Compound	Space group	System	Method	Remark	Result	measured
rhombohedral OsTlBr6	R-3m, rhombohedral	-	PBEsol	-	directionally averaged hole effective mass (harmonic mean) 1.187 mₑ; maximum site-projected spin moment 1.605 Bohr magnetons	-
tetragonal TiPt6Sn	P4/mmm, tetragonal	-	PBEsol	-	calculated band gap E_g 0.00 eV	-
tetragonal RuPtAl2	P4/mmm, tetragonal	-	vdW-DF	-	volume per atom 14.5 Å^3/atom	-
YAuO2	P63/mmc	+1.5% uniaxial strain along [11-20]	PBEsol	-	ΔE vs. the undeformed cell 1.377 meV/atom; applied uniaxial stress (σ > 0 for tension) 1.974 GPa	-
ZrNbSe3Te	Pm	+3% biaxial strain in the (001) plane	rVV10	-	D(E) averaged from about 0.4 eV below to about 0.4 eV above E_F 0.616 states/eV per atom; ΔE vs. the undeformed cell 16.35 meV/atom; mean in-plane stress σ_∥ (positive = tensile) 3.185 GPa	-
hexagonal MnSe	P6_3/mmc, hexagonal	-	MACE-MPA-0 (machine-learned potential)	-	volume per atom 20.1 Å^3/atom	MnSe (P63mc): volume 24.70 Å³/atom (diffraction)
monoclinic Rb4IrS4	C2/m, monoclinic	-	PBEsol	not the ground state	incompressibility 19 GPa	-
BaIrRh2In4	R-3m	+3% biaxial strain in the (11-20) plane	HSE06	-	volume per atom 23.5 Å^3/atom	-
CoPt3	Pm-3m	-	MN15-L	-	D(E) averaged from about 0.2 eV below to about 0.2 eV above E_F 0.988 states/eV per atom; Fermi velocity averaged over the Fermi surface 3.353 10⁵ m/s; near-E_F spin polarization -52.94 %; maximum site-projected spin moment 2.444 Bohr magnetons	ordered moment 1.64 μB (for Co, polarized neutron diffraction)
marcasite FeS2	Pnnm, orthorhombic	+2.4% axial strain along [010] at fixed cross-section	r2SCAN	-	electron band mass 1.54 mₑ	-
tetragonal LaMn2Si2C	P4/mmm, tetragonal	ferromagnetic	TM	-	D(E) averaged from about 0.4 eV below to about 0.4 eV above E_F 0.607 states/eV per atom; near-E_F spin polarization -11.85 %; maximum site-projected spin moment 0.567 Bohr magnetons	-
tetragonal TaVPd	P4mm, tetragonal	under 3 GPa	SG4	-	D(E) averaged from about 0.2 eV below to about 0.2 eV above E_F 0.900 states/eV per atom	-
orthorhombic C3H5N3O8	Cmc2_1, orthorhombic	under 8 GPa	MACE-MPA-0+D3(BJ) (machine-learned potential)	without LO-TO splitting	highest Γ-point phonon frequency 3210 cm-1	-
ilmenite NiTiO3	R-3	at 8 GPa	HSE06	-	magnetic moment per atom 0.40 μB/atom	NiTiO3 (R-3) at ambient pressure: saturation moment per atom 0.446 μB (in a saturating field, 1.5 K, pulsed-field magnetisation)
Mn2CoSi3	Cmmm	+3% uniaxial strain along [100]	CHGNet 0.3.0 (machine-learned potential)	-	volume per atom 13.5 Å^3/atom	-
rhombohedral Y3C2	R-3m, rhombohedral	under 5 GPa	r2SCAN	-	volume per atom 19.9 Å^3/atom	-